Sn3PtS5Te3 (space group Cm), bismuth dopant on a tin site (site 1 of 3), 1 out of 6 by rVV10 => cell parameter a 24.96 Å, cell length b 3.873 Å, lattice parameter c 6.753 Å, ⟨d⟩ from the doped site to its 6 NNs 2.939 Å, relative change in volume per atom 0.889 %
Sn7Ge3Si4 (space group P1) by DFT (PBEsol) => cell parameter a 4.242 Å, cell length b 4.243 Å, lattice parameter c 24.93 Å
BaPbTa2O6 (space group Cmmm), S substituting for O (6-fold site), 1 in 18 by DFT (r2SCAN) => cell parameter a 5.752 Å, cell length b 5.781 Å, lattice parameter c 8.446 Å, ⟨d⟩ from the doped site to its 2 NNs 2.271 Å, relative change in volume per atom 3.588 %
Zr3TiO8 (space group P-43m), N substituting for O (4-fold site), 3.12% N by DFT (r2SCAN) => cell parameter a 5.083 Å, average distance from the impurity site to its closest neighbour 1.881 Å, relative change in volume per atom 0.347 %
LaPdGa (space group P-62m), indium dopant on a palladium site (next to 3 Ga and 6 La), 11.1% In doping by DFT (r2SCAN) => cell parameter a 7.328 Å, lattice parameter c 4.287 Å, ⟨d⟩ from the doped site to its 9 NNs 3.117 Å, relative change in volume per atom 2.086 %
francium astatide (space group Pm-3m) by hybrid DFT (HSE06) => cell parameter a 4.804 Å, crystal density 6.487 g/cc, mean distance to the closest neighbouring atom 4.160 Å, minimum atomic pair distance r_min 4.160 Å
BaIrIn2 (space group Cmcm) by DFT (r2SCAN) => cell parameter a 4.487 Å, cell length b 11.66 Å, lattice parameter c 8.043 Å, crystal density 8.829 g/cc, mean distance to the closest neighbouring atom 2.881 Å, minimum atomic pair distance r_min 2.797 Å; vs measured: a = 4.433, b = 11.513, c = 8.06 Å (diffraction, on the paper's own axes)
Ta2Ni2GeSi (space group Pmc21), Al substituting for Si, 1 in 4 by DFT (r2SCAN) => cell parameter a 3.717 Å, cell length b 7.104 Å, lattice parameter c 6.238 Å, ⟨d⟩ from the doped site to its 9 NNs 2.549 Å, relative change in volume per atom 0.813 %